r2SCAN+rVV10 predicts that perovskite KCuF₃ in #140 has a volume per atom of 13.0 A^3/atom. In the lab, it shows a volume of 13.48 Å³/atom (diffraction). r2SCAN gives LiRuB in #57 a ΔEf of -0.27 eV atom⁻¹.